ordered Y3Ag2Al0.5Ga0.5 (C2/m, #12) | HSE06 | computed E_gap 0.00 eV
C14H18Br2I2N2 (P-1, #2) | r2SCAN+D4 | V/N 12.2 Å³/atom [measured: volume = 12.17 Å³/atom (120 K, diffraction)]
V10MnCuSi4 (vanadium manganese copper silicide) (I-42m, #121), P = 10 GPa | BEEF-vdW | mean density of states in a window of roughly ±0.4 eV centred on E_F 0.752 states/eV per atom
CrPb intermetallic (P2_13, #198) | PBEsol (remark: not the ground state) | calculated density 10.52 g/cm3 | average nearest-neighbour interatomic distance 2.848 Å | a-axis lattice constant 5.469 Å | average of the 13 shortest interatomic distances from the Pb site 3.144 Å
ordered Mg3Si0.5Ge1.5 (Cm, #8) | r2SCAN | mean density of states in a window of roughly ±0.4 eV centred on E_F 0.274 states/eV per atom | total energy with respect to the Amm2-ordered phase 0.188 meV atom⁻¹
MnNi2As (manganese nickel arsenide) (P4/mmm, #123) | vdW-DF | computed E_gap 0.00 eV
Cd2CoC10N4O8H14Cl4 (P-1) | HSE06 | magnetization M 0.07 Bohr magnetons per atom
delafossite LaCuO2 (R-3m, #166), +1.6% biaxial strain parallel to (10-10) | HSE06 (remark: doubtful) | hole effective mass (harmonic mean over directions) 2.555 m0
InSb3Se2Te4 (Imm2, #44) | PET-OMat-S (machine-learned potential) | ΔH_f -0.06 eV/atom
Cs2Li2NiPdSe4 (Pmm2, #25) | r2SCAN+rVV10 (remark: doubtful) | hole effective mass (harmonic mean over directions) 1.852 m0
AuHg2AlS4 (gold mercury aluminum sulfide) (I-42m, #121) | M06-SX | computed minimum direct band gap 1.182 eV
Gd2B3C2 (Cmmm, #65), +0.75% uniaxial deformation along [001] | CHGNet 0.3.0 (machine-learned potential) | ΔE vs. the undeformed cell 0.301 meV atom⁻¹ | axial stress under uniaxial loading (tensile positive) 1.094 GPa